Computed values

PET-OMAD-S (machine-learned potential) predicts that Cs4HClBr2 (space group P2/m) has a lowest optical phonon frequency at Γ (imaginary shown as negative) of 25.02 cm⁻¹.

DFT-r2SCAN predicts that orthorhombic Ti2MoAl3 (space group Cmmm, #65) has a calculated band gap of 0.00 eV.

HISS predicts that orthorhombic TaSe5 (space group Cmcm, #63) (P = 3 GPa) has a calculated band gap of 0.00 eV.

DFT-HSE06 predicts that orthorhombic ordered In0.4Ga0.6P (space group Imm2, #44) (-0.8% (100) biaxial strain) has an a of 3.999 Å, a b of 19.84 Å, a unit-cell parameter c of 5.584 Å, a density of 4.451 g/cm³, an avg. NN distance rNN of 2.387 Å and a smallest first-neighbour distance of gallium of 2.349 Å.

DFT (LDA) gives trigonal Mo4S2Se5Te (space group P3m1, #156) an atomic volume of 19.5 Å³ per atom.

DFT (LDA) gives Ba3Mg3In2Ga (space group P-62m) a density of electronic states g(E) within roughly 0.2 eV on either side of the Fermi level of 0.904 states/eV per atom.

DD-r2SCANH predicts that rhombohedral MgBi2Te4 (space group R-3m, #166) has a calculated band gap of 1.21 eV.

DFT-r2SCAN predicts that monoclinic Tl2PbBr4 (space group C2/m, #12) (ε_[100] = -3.6%, uniaxial) has an atomic volume of 35.8 Å³ per atom.

PET-OMat-S+D3(BJ) (machine-learned potential) gives hexagonal LaAlSiO (space group P63mc, #186) (P = 7.5 GPa) an atomic volume of 17.9 Å³ per atom.

PET-OMat-S (machine-learned potential) gives orthorhombic Ru2NiSn3 (space group Cmmm, #65) a VRH shear modulus G of 70.90 GPa, an E_Hill of 181.2 GPa, a Poisson's ratio (Voigt–Reuss–Hill average) of 0.278, a longitudinal wave speed cL in a polycrystal of 5.087 km/s, an aggregate shear-wave velocity VS of 2.820 km/s and an elastic Debye temperature θD of 349.6 K.

MACE-MPA-0 (machine-learned potential) gives tetragonal Pd9Ni2Se (space group P4/mmm, #123) an elastic constant C44 of 52.89 GPa, a Poisson's ratio (Voigt–Reuss–Hill average) of 0.370, a longitudinal wave speed cL in a polycrystal of 4.303 km/s, an aggregate shear-wave velocity VS of 1.956 km/s and an elastic Debye temperature θD of 267.0 K.

PET-OMat-S (machine-learned potential) predicts that cubic CrFeSi2 (space group Fm-3m, #225) has a lowest optical phonon frequency at Γ (imaginary shown as negative) of 188.4 cm⁻¹.

HSEsol predicts that tetragonal KAgH3 (space group I4/mmm, #139) has a calculated minimum direct band gap of 1.056 eV and a reciprocal of the direction-averaged inverse hole effective mass of 0.236 m0.

rev-vdW-DF2 predicts that rhombohedral Sc2GeI2 (space group R-3m, #166) has a ΔHf of -1.31 eV/atom.

SevenNet-l3i5 (machine-learned potential) predicts that orthorhombic CoNi3Si8 (space group Cmmm, #65) (+1.5% (010) biaxial strain) has an atomic volume of 13.2 Å³ per atom.

DFT-r2SCAN gives zinc blende beryllium sulfide (space group F-43m, #216) (+1% (001) biaxial strain) an atomic volume of 14.6 Å³ per atom.

MACE-MPA-0 (machine-learned potential) gives trigonal Cr5Si (space group P-3m1, #164) a B0 of 209 GPa.

DFT (LDA) gives demicheleite-(Br) (bismuth sulfobromide) (+3.6% (010) biaxial strain) a calculated band gap of 1.89 eV. Experiment gives unstrained BiSBr (Pnma) a band gap of 1.95 eV (experimental value quoted from Springer Materials).

TM predicts that orthorhombic Os3O6Br5Cl (space group Fmm2, #42) (+2% [100] uniaxial strain, lateral dimensions fixed) has a density of electronic states g(E) within roughly 0.4 eV on either side of the Fermi level of 0.693 states/eV per atom.

DFT-PBEsol predicts that rhombohedral PtAu (space group R-3m, #166) has an atomic volume of 15.9 Å³ per atom.

r2SCAN-L gives MnAuCoGe (space group F-43m) a ΔHf of 0.14 eV/atom.

DFT-PBEsol predicts that monoclinic Mg3Zn4Te7 (space group Cm, #8) has a me* of 0.12 m0.

r2SCAN+D3(BJ) gives Te (space group R-3) (at 1.5 GPa) a calculated minimum direct band gap of 0.514 eV. Measurements on Te (P3121) at ambient pressure find a band gap of 0.33 eV (0 K).

r2SCAN+D3(BJ) predicts that orthorhombic SiCl2F3I (space group Cmce, #64) has a me* of 1.75 m0.